First-principles data

crystal; symmetry; experimental value; method; volume [Å³ per atom]
PtTe; R3̄m; volume 22.65 Å³/atom (diffraction); rev-vdW-DF2; 23